Within r2SCAN, Hf10Ta2Be4HgSi8Te4 (C2/m) is found to have a calculated band gap of 0.00 eV.
Within HSE06, monoclinic Cu3HfO4 (C2/m, monoclinic) is found to have a calculated band gap of 2.12 eV.
Within r2SCAN, HT-LiCoO2 is found to have a calculated band gap of 1.91 eV.
When BeO (wurtzite, P63mc) is measured, the band gap is 10.6 eV. Within HSE06, BeO (Pm-3n) is found to have a calculated band gap of 7.06 eV.
Within r²SCAN+rVV10, triclinic CsSeS (P-1, triclinic) is found to have a calculated band gap of 1.54 eV.
tetragonal KBa4O4 (I4/m, tetragonal) was studied in HSE06, where its calculated band gap equals 0.12 eV.
Within r2SCAN, Ni2ZnGaGe2 (R3m) is found to have a calculated band gap of 0.00 eV.
Within HSE06, tetragonal MgGa2Te4 (I-4, tetragonal) is found to have a calculated band gap of 2.25 eV.
Within HSE06, monoclinic Li3SrCaPN4 (P2_1, monoclinic) is found to have a calculated band gap of 3.69 eV.
Within HSE06, BeGa23Nb5PO48 (P1) is found to have a calculated band gap of 1.87 eV.
Within r2SCAN, monoclinic Ir3PtSn4 (P2_1/c, monoclinic) is found to have a calculated band gap of 0.00 eV.
cubic Be27TeS26 (F-43m, cubic) was studied in r2SCAN, where its calculated band gap equals 3.19 eV.
LiBiTe2 (R-3m) was studied in r²SCAN+rVV10, where its calculated band gap equals 1.42 eV.
Within HSE06, Rb4AsCl3 (P21) is found to have a calculated band gap of 1.37 eV.
Within r²SCANh, triclinic CdSe3I2 (P-1, triclinic) is found to have a calculated band gap of 2.67 eV.
rhombohedral BaSnN2 (R-3m, rhombohedral) was studied in r²SCAN+rVV10, where its calculated band gap equals 1.08 eV.